DFT results

formula; space group; system; experiment; method; remark; calculated minimum direct energy gap [eV]
gallium oxide; -; (0001) film, ca. 9 Å thick, outermost gallium exchanged for lutetium; -; SCAN; -; 2.256
Sr2ZnWO6; P21/c; (010) surface, 11.2 Å film; -; DFT-PBE; -; 2.209
orthorhombic Br2N2NbSc; Pmm2, orthorhombic; sheet, thickness of 2 layers; -; DFT-HSE06; -; 0.724
trigonal ordered Si0.5Ge0.5; P3m1, trigonal; (11-20) face, d_slab = 7.9 Å, hydrogen termination; -; HSE03; -; 1.711
SnGeSeTe; P4mm; (110) surface, 5.9 Å film; -; DFT-PBEsol; -; 0.869
monoclinic GaIn5Se3Te3; Cm, monoclinic; sheet, 1 layer thick; -; PBE0@PBE; -; 2.904
vacancy-ordered double perovskite Cs2PtBr6; Fm-3m; (110) surface, 3.8 Å film; bulk Cs2PtBr6 (Fm-3m): optical gap 1.88 eV (powder); HSE06@PBE; -; 2.970
trigonal ordered Cd0.5Hg0.5S; P3m1, trigonal; (11-20) face, 8.4 Å thick; -; DFT-PBE; -; 1.339
In2GaAs2Sb; P3m1; (11-20) surface, 4.3 Å film; -; DFT-PBEsol; -; 1.535
4H-tin disulfide; -; sheet, thickness of 2 layers; bulk SnS2 (CdI2 type, P-3m1): smallest direct gap 2.88 eV (single crystal, forbidden direct transitions, optical absorption); PBE+D3; -; 1.764
monoclinic ordered Sb2Se1.5Te1.5; C2/m, monoclinic; (010) face, 4.1 Å thick; -; DFT-r2SCAN; -; 1.627
orthorhombic CN4Si2; Aea2, orthorhombic; (100) face, 8.3 Å thick; -; PBE0@PBE; -; 5.848
ScCu2GaO4; P-3m1; -; -; DFT (LDA); -; 1.565
monoclinic MoSSe; C2/m, monoclinic; sheet, thickness of 2 layers; -; HSE06@PBE; -; 1.951
monoclinic AsGe5P5Si; Cm, monoclinic; sheet, thickness of 3 layers; -; PBE+D3(BJ); -; 0.843
rocksalt cesium chloride; Fm-3m, cubic; (110) face, 7.5 Å thick; bulk CsCl (Pm-3m): band gap 8.3 eV; DFT-PBE; -; 3.860
rhombohedral Al4As2InP3; R3m, rhombohedral; (11-20) face, 6.0 Å thick; -; r2SCAN+rVV10; -; 0.734
wurtzite cadmium telluride; P63mc, hexagonal; (10-10) face, 7.9 Å thick; CdTe (P63mc): band gap 1.47 eV (film, UV-Vis absorption); PBE0@PBE; -; 2.772
rhombohedral ordered In0.5Al0.5N; R3m, rhombohedral; (11-20) face, 8.3 Å thick; In0.5Al0.5N (alloy, wurtzite, P63mc): optical gap 2.56 eV (film, sputtered on sapphire, degenerate n-type 10^20-10^21 cm-3, Burstein-Moss shifted); HSE06@PBE; -; 1.800
orthorhombic Ge5Si; Imm2, orthorhombic; (010) face, d_slab = 18.2 Å, hydrogen termination; -; HSE06@PBE; -; 1.420
monoclinic AlGaS3; C2/m, monoclinic; (100) face, 7.6 Å thick; -; HSE06@PBE; -; 2.349
orthorhombic ordered In0.5Ga0.5S; Pmn21, orthorhombic; (100) face, 5.7 Å thick; -; DFT-PBEsol; doubtful; 0.857
gallium phosphide; -; -; smallest direct gap 2.78 eV (298 K, at zone centre); HSE06@PBE; -; 2.773
Rb2S3; Cmc21; (100) surface, 15.1 Å film; -; PBE+D3(BJ); -; 1.365
tetradymite-type Sb2SeTe2; -; sheet, 1 layer thick; bulk Sb2SeTe2 (R-3m): band gap 0.34 eV (296 K, optical transmission); r2SCAN+D4; -; 1.051
tetragonal ordered Cd0.2Hg0.8Se; I-4m2, tetragonal; (100) face, 6.6 Å thick; -; DFT-PBE; -; 0.682
rhombohedral cadmium chloride; R-3m, rhombohedral; -; band gap 6.4 eV (single crystal, near-normal-incidence reflectance); HSE06@PBE; -; 4.914
Ga2SeS; P3m1; sheet, 2 layers; -; PBE+D3(BJ); -; 1.808
orthorhombic GeSc2SeTe3; Imm2, orthorhombic; (010) face, 14.5 Å thick; -; DFT-PBEsol; -; 0.531
monoclinic Nb2S5; C2, monoclinic; (100) face, 7.8 Å thick; -; DFT-PBE; -; 1.039
orthorhombic ordered GaP0.8Sb0.2; Imm2, orthorhombic; -; -; HSE06@PBE; -; 1.255
tetragonal GaNO4; I-4, tetragonal; (100) face, 6.8 Å thick; -; HSE06@PBE; -; 4.504